{"compound": "Hf3BSe3", "space_group": "P21/m", "method": "DFT-r2SCAN", "volume [Å³/atom]": 20.1}
{"compound": "orthorhombic Hf₃SiC", "space_group": "#63", "method": "DFT-r2SCAN", "volume [Å³/atom]": 16.4}
{"compound": "orthorhombic BaFeAl₄", "space_group": "#51", "method": "DFT-r2SCAN", "volume [Å³/atom]": 21.1}
{"compound": "rhombohedral La₆Rh₂IrPt", "space_group": "#146", "method": "DFT-r2SCAN", "volume [Å³/atom]": 30.2}
{"compound": "Sc4RhPd2Ag", "space_group": "R-3m", "method": "DFT-r2SCAN", "volume [Å³/atom]": 18.1}
{"compound": "hexagonal Nb₂MnFe₃", "space_group": "#194", "method": "DFT-r2SCAN", "volume [Å³/atom]": 13.8}
{"compound": "triclinic CsAg₂RuBr₈", "space_group": "#2", "method": "r²SCAN+rVV10", "volume [Å³/atom]": 29.4}
{"compound": "trigonal Ba₂PtIn₆", "space_group": "#164", "method": "DFT-r2SCAN", "volume [Å³/atom]": 28.5}
{"compound": "monoclinic Eu₃U₂O₁₀", "space_group": "#12", "method": "DFT-r2SCAN", "volume [Å³/atom]": 13.1}
{"compound": "rhombohedral CaRh₆Se₈", "space_group": "#148", "method": "DFT-r2SCAN", "volume [Å³/atom]": 19.8}
{"compound": "MoNi6Zn", "space_group": "P4/mmm", "method": "DFT-r2SCAN", "volume [Å³/atom]": 11.2}
{"compound": "rhombohedral KAuCl₂", "space_group": "#166", "method": "r²SCAN+rVV10", "volume [Å³/atom]": 26.0}
{"compound": "orthorhombic Ba₈IrPd₃", "space_group": "#21", "method": "DFT-r2SCAN", "volume [Å³/atom]": 45.3}
{"compound": "trigonal Cs₃NaAg₂F₉", "space_group": "#164", "method": "DFT-r2SCAN", "volume [Å³/atom]": 17.2}
{"compound": "V7W", "space_group": "R-3m", "method": "DFT-r2SCAN", "volume [Å³/atom]": 13.7}
{"compound": "Ba4YbRu3O12", "space_group": "Cm", "method": "DFT-r2SCAN", "volume [Å³/atom]": 14.4}
{"compound": "orthorhombic SrCaPb", "space_group": "#62", "method": "DFT-r2SCAN", "volume [Å³/atom]": 35.7, "experiment": "volume = 35.84 Å³/atom (diffraction)"}
{"compound": "orthorhombic AcCuTh₂N₄", "space_group": "#63", "method": "DFT-r2SCAN", "volume [Å³/atom]": 16.5}
{"compound": "cubic Pa₂F₉", "space_group": "#217", "method": "DFT-r2SCAN", "volume [Å³/atom]": 14.0}
{"compound": "monoclinic BiFe₂I₈", "space_group": "#8", "method": "r²SCAN+U+rVV10", "volume [Å³/atom]": 40.6}
{"compound": "orthorhombic RbAuPuSe₃", "space_group": "#63", "method": "r²SCAN+rVV10", "volume [Å³/atom]": 27.9}
{"compound": "ScPd2Ag", "space_group": "P4/mmm", "method": "DFT-r2SCAN", "volume [Å³/atom]": 16.2}
{"compound": "orthorhombic Cs₂KScBi₂", "space_group": "#72", "method": "r²SCAN+rVV10", "volume [Å³/atom]": 44.0}
{"compound": "Hg2NiTeO6", "space_group": "R-3", "method": "r²SCAN+U", "volume [Å³/atom]": 11.9}